First-principles data

CdHgSTe in R3m, (11-20) surface, 8.9 Å film / PBE / mean nearest-neighbour (NN) spacing: 2.583 Å / extent of the slab's atomic coordinates along the surface normal: 7.602 Å / minimum interatomic distance: 2.492 Å
trigonal ZrSeTe in P3m1, no. 156 / vdW-DF-C09 / N(E) within ~0.2 eV of E_F: 0.225 states/eV per atom / average Fermi velocity: 4.017 10⁵ m/s
ZrSi2-type hafnium digermanide, (010) facet, 7.4 Å thick layer / PBEsol / mean nearest-neighbour (NN) spacing: 2.708 Å / extent of the slab's atomic coordinates along the surface normal: 5.457 Å / minimum interatomic distance: 2.667 Å
orthorhombic OsB2 in Pmmn, (100) surface, 4.3 Å film / PBEsol / surface energy per unit area: 3.06 J/m2
orthorhombic magnesium germanium nitride in Pna2₁, no. 33, (100) facet, 13.8 Å thick layer / HSE03 / computed E_gap: 2.37 eV [experiment: MgGeN2 (Pna21): band gap = 4.28 eV (film, optical transmittance)]
cubic iron monoaluminide in Pm3̄m, no. 221, (110) facet, 10.3 Å thick layer / LDA / N(E) within ~0.2 eV of E_F: 1.080 states/eV per atom / electron spin polarization in an energy window around E_F: -54.53 % / max. atomic spin moment m_s: 1.646 Bohr magnetons
CoNiCuAl3 in Amm2, (010) surface, 4.1 Å film / vdW-DF-cx / N(E) within ~0.2 eV of E_F: 0.560 states/eV per atom
orthorhombic Bi₂TaSbO₈ in Immm, no. 71 / r2SCAN / hole eff. mass (directional harmonic avg.): 1.514 m_0
AlB2-type LuB2 in P6/mmm, (11-20) surface, 8.0 Å film / rev-vdW-DF2 (remark: doubtful) / N(E) within ~0.2 eV of E_F: 0.369 states/eV per atom
tetragonal Hf₂Si₂PI in P4mm, no. 99, neutral I vacancy (V(I)), supercell size: 24 atoms, reference: pure elements / PBE / E_form: 2.41 eV
B3 beryllium sulfide, As substitutional on S (As(S)), x_As = 3.7% / r2SCAN / net spin magnetic moment per cell: 1 Bohr magnetons / max. atomic spin moment m_s: 0.186 Bohr magnetons
GeBiSbTe4 in C2/m / HSE06 / computed E_gap: 0.67 eV [experiment: GeBiSbTe4 (trigonal, R-3m): band gap = 0.2 eV]